Calculations on A15 GaV3 (+3% (001) biaxial strain) with DFT-PBEsol yield a lowest optical phonon frequency at Γ (imaginary shown as negative) of 94.47 cm⁻¹.
With hybrid DFT (HSE06), we obtain for InAuAg2 in P4/mmm a calculated bandgap energy of 0.00 eV.
With vdW-DF2, we obtain for V6Pd2CuAu in Amm2 a mean density of states in a window of roughly ±0.4 eV centred on EF of 0.971 states/eV per atom and a mixing energy relative to V3PdCu and V3PdAu in the I4mm structure of 8.705 meV atom⁻¹.
With optB86b-vdW, we obtain for TiTe in Pnma a formation energy from the elements of -0.71 eV per atom.
With MACE-MPA-0 (machine-learned potential), we obtain for MgInBr2Cl in P4/mmm a mean atomic volume of 28.6 Å³/atom.
With r²SCAN+rVV10, we obtain for Sc2Se3 in R-3 (remark: doubtful: it includes the strain energy of another functional's geometry) a formation energy from the elements of -1.96 eV per atom.
With DFT (r2SCAN), we obtain for LaAgOS in Cmme (on the lattice of LaAuOS) an average nearest-neighbor distance of 2.388 Å and an average Ag-site bond length (2 nearest neighbors) of 2.392 Å.
With GW (G0W0 from r²SCAN), we obtain for BeZnCd2S2Se2 in Pm a calculated bandgap energy of 2.83 eV.
Calculations on solid hydrogen peroxide (HO) in P41212 with HSE06+D3 yield a mean atomic volume of 7.7 Å³/atom. In the lab, it shows a volume of 8.24 Å³/atom (diffraction).
Calculations on CaSnF6 in Fm-3m with DFT (LDA) yield a mean atomic volume of 17.7 Å³/atom.
Calculations on Sn2MoHfS8 in C2/m (+0.75% (010) biaxial strain) with DFT-PBEsol yield a mean atomic volume of 22.6 Å³/atom.
Calculations on TiWAl in P63/mmc with PET-MAD-S 1.6 (machine-learned potential) (remark: without LO-TO splitting) yield a highest phonon wavenumber at q = 0 (without LO–TO splitting) of 403 cm⁻¹.
With DFT (r2SCAN), we obtain for Pt5Ta in Cmmm a first-shell Ta bond distance (max.) of 2.808 Å.
With PBEsol+SOC, we obtain for SnScTe in P4/nmm (at 2 GPa) a mean density of states in a window of roughly ±0.2 eV centred on EF of 0.502 states/eV per atom.
With DFT-PBEsol, we obtain for Ga3Ru4Mn in R-3m (in the unit cell of MnCo4Ga3) a lowest optical phonon frequency at Γ (imaginary shown as negative) of 155.9 cm⁻¹.
Calculations on ZnNa2SiS4 in I-4 with PET-OMAD-S (machine-learned potential) yield an elastic stiffness c44 of 23.59 GPa, a νH of 0.351, a longitudinal wave velocity of the polycrystalline aggregate of 4.480 km/s, a transverse sound velocity vt of the polycrystalline aggregate of 2.147 km/s and a Debye characteristic temperature from elastic data of 257.5 K.